Computed values

orthorhombic CaVO3 (space group Pnma)
functional: HSE06
theoretical energy band gap: 1.7 eV

Ga5As3Se3 (space group Cm)
functional: r²SCAN
theoretical energy band gap: 1.2 eV
observed: Ga2.5As1.5Se1.5 (alloy, sphalerite, F-43m): band gap = 1.6 eV (conductivity and Hall vs temperature)

PtSeO4 (space group C2/c)
functional: HSE06
theoretical energy band gap: 3.3 eV

Sr5Al6O14 (space group Cmc21)
functional: r²SCAN
theoretical energy band gap: 4.7 eV

LaNi2P2 (space group I4/mmm)
functional: r²SCAN
theoretical energy band gap: 0.0 eV
observed: band gap = 0 eV (a metal, no gap)

CdSnTeO6 (space group P312)
functional: HSE06
theoretical energy band gap: 3.3 eV

B2O3-I
functional: DD-RSH-CAM
theoretical energy band gap: 11.4 eV
observed: band gap = 9.0 eV (α, hexagonal)

Mg2CoNb2O8 (space group C2/c)
functional: HSE06
theoretical energy band gap: 3.9 eV

La3CuSnSe7 (space group P63)
functional: HSE06
theoretical energy band gap: 2.2 eV

K2CuSb (space group Cmcm)
functional: r2SCANh
theoretical energy band gap: 1.8 eV

BaZnCl4 (space group Pbcn)
functional: r2SCAN+rVV10
theoretical energy band gap: 5.4 eV

BaAl(BO3)F2 (space group P-62c)
functional: r2SCANh
theoretical energy band gap: 8.2 eV
observed: optical gap = 7.52 eV (UV absorption edge)

KCuScTe3 (space group Cmcm)
functional: r²SCAN
theoretical energy band gap: 0.0 eV

BaHgO2 (space group R-3m)
functional: HSE06
theoretical energy band gap: 4.0 eV

DyTiSbO6 (space group Pna21)
functional: r²SCAN
remark: 4f levels left out
theoretical energy band gap: 3.3 eV

Mn3Co3Ga2 (space group P-4m2)
functional: r²SCAN
theoretical energy band gap: 0.0 eV

Tb2MgS4 (space group I-42d)
functional: HSE06
remark: 4f levels left out
theoretical energy band gap: 3.1 eV

orthorhombic perovskite MgGeO3
functional: HSE06
theoretical energy band gap: 5.1 eV
observed: MgGeO3 (Pbca): optical gap = 5.68 eV (polycrystal, 295 K, diffuse reflectance)

PmHg2Te (space group Cmcm)
functional: r2SCAN+rVV10
remark: 4f levels left out
theoretical energy band gap: 0.0 eV

Sr2BeO3 (space group Cmce)
functional: r²SCAN
theoretical energy band gap: 4.5 eV

ZnAl2GeN4 (space group I-42m)
functional: G0W0 with spin-orbit coupling
theoretical energy band gap: 4.6 eV

Zr3Te4S2 (space group P3m1)
functional: HSE06
theoretical energy band gap: 0.0 eV

CaNd3O4Se2Br (space group Amm2)
functional: r2SCAN+rVV10
remark: 4f levels left out
theoretical energy band gap: 1.8 eV

Ag2CdGeS4 (space group Pmn21)
functional: r²SCAN
theoretical energy band gap: 1.1 eV
observed: Ag2CdGeS4 (Pna21): optical gap = 2.32 eV (at an unstated temperature, by diffuse reflectance spectroscopy)